First-principles data

When Ti2Mn3Fe (R-3m) is calculated with r2SCAN meta-GGA (remark: doubtful), the volume per atom is 13.2 Å3/atom.
When Cs2HgIBr3 (Immm) is calculated with mBEEF, the volume per atom is 44.0 Å3/atom.
When Ba2CrSbO6 (Fm-3m) (+0.75% (111) biaxial strain) is calculated with r2SCAN meta-GGA, the volume per atom is 13.2 Å3/atom.
When YAsV2O8 (I-4m2) is calculated with DFT-LDA, the volume per atom is 12.2 Å3/atom.
When nickel germanide (P63/mmc) is calculated with DFT-LDA, the volume per atom is 13.4 Å3/atom. Measurements on NiGe (Pnma) find a volume of 13.40 Å³/atom (diffraction).
We ran PET-OMat-S (machine-learned potential) on MgIr3 (Imm2) (pressure: 6 GPa) and found that its volume per atom is 14.4 Å3/atom.
When Sr2IrCd (Cm) (+2.25% (001) biaxial strain) is calculated with MACE-MPA-0 (machine-learned potential), the volume per atom is 37.6 Å3/atom.
When CuInTe2 (I-42d) is calculated with PET-MAD-S 1.6 (machine-learned potential), the volume per atom is 30.3 Å3/atom. In experiments on CuInTe2 (I-42d), the volume is 29.33 Å³/atom (diffraction).
When LiLuSTe (P3m1) is calculated with mBEEF, the volume per atom is 25.1 Å3/atom.
We ran GGA-PBEsol on HgZn4SSe4 (R3m) (-1% (10-10) biaxial strain) and found that its volume per atom is 22.6 Å3/atom.
We ran GGA-PBEsol on MnCu4In (F-43m) (+1% uniaxial strain along [110]) and found that its volume per atom is 13.5 Å3/atom.
When InAl3BP5 (R3m) is calculated with GFN1-xTB (tight binding), the volume per atom is 20.5 Å3/atom.
When Pb7Sn3 (C2/m) (+1% (001) biaxial strain) is calculated with r2SCAN meta-GGA, the volume per atom is 30.4 Å3/atom.
When NiAs-type magnesium telluride (+0.5% (0001) biaxial strain) is calculated with GGA-PBEsol, the volume per atom is 25.9 Å3/atom. Measurements on unstrained MgTe (P63mc) find a volume of 32.42 Å³/atom (diffraction).
We ran GGA-PBEsol on VMo7 (P4/mmm) and found that its volume per atom is 15.0 Å3/atom.
When MgBeZnSe3 (P3m1) is calculated with PBEsol+D3(BJ), the volume per atom is 21.0 Å3/atom.
When Cd4Pb2Se5Te (P3m1) (pressure: 0.5 GPa) is calculated with GGA-PBEsol, the volume per atom is 31.8 Å3/atom.
When sodium cadmium phosphate (I-4) is calculated with WC, the volume per atom is 15.6 Å3/atom. As measured, NaCdPO4 (Pna21) has a volume of 12.71 Å³/atom (diffraction).
When CuNi3Al4 (Cmmm) is calculated with GGA-PBEsol, the volume per atom is 12.0 Å3/atom.
We ran HSE06 hybrid DFT on Au2In2Sb (P-3m1) (-4.5% uniaxial strain along [11-20]) and found that its volume per atom is 24.1 Å3/atom.
We ran OFR2 on Sr4SeS5 (Cm) and found that its volume per atom is 25.4 Å3/atom.
When Al3Ga2Sb2As3 (Cm) (-0.5% (001) biaxial strain) is calculated with GGA-PBEsol, the volume per atom is 24.9 Å3/atom.
When MgPd2Au (C2/m) is calculated with EAM (force field), the volume per atom is 16.5 Å3/atom.
We ran DFT-LDA on InAlGa2S6 (Cm) and found that its volume per atom is 19.5 Å3/atom.